First-principles data

Crystal & Symmetry & System & Functional & Remark & Average volume per atom [Å^3/atom] & experimental value \\
\hline
Ca$_{2}$BaBr$_{6}$ & No. 162 & +1.2% uniaxial strain along [0001] & PBEsol & - & 35.8 & - \\
Pt6In2N & Fm-3m & - & PET-OMat-S (machine-learned potential) & - & 16.0 & - \\
CuRuMo$_{6}$ & No. 200 & - & PBEsol & - & 14.7 & - \\
SnZn$_{2}$SeS$_{3}$ & No. 8 & - & HSE06 & - & 23.8 & - \\
zabuyelite (Li$_{2}$CO$_{3}$) & No. 15 & - & PBEsol & - & 9.7 & volume 9.73 Å³/atom (diffraction) \\
Cu4Zr2Se3S3 & Cm & - & PET-OMAD-S+D3(BJ) (machine-learned potential) & - & 18.1 & - \\
Li$_{3}$H$_{2}$At & No. 139 & - & r2SCAN & - & 15.4 & - \\
Cu2ZnGeTe4 & I-4 & - & HISS+SOC & - & 27.2 & - \\
ZnMg$_{3}$O$_{4}$ & No. 12 & +0.75% biaxial strain in the (100) plane & PET-OMAD-S (machine-learned potential) & - & 9.6 & - \\
Cr$_{4}$MnCoSe$_{8}$ & No. 216 & - & PBEsol & not the ground state & 19.6 & - \\
ZnAg$_{2}$GeSe$_{3}$S & No. 8 & - & PBEsol & - & 23.3 & - \\
NaLiSrSiO4 & I-4 & -2% biaxial strain in the (001) plane & r2SCAN+D4 & - & 11.7 & - \\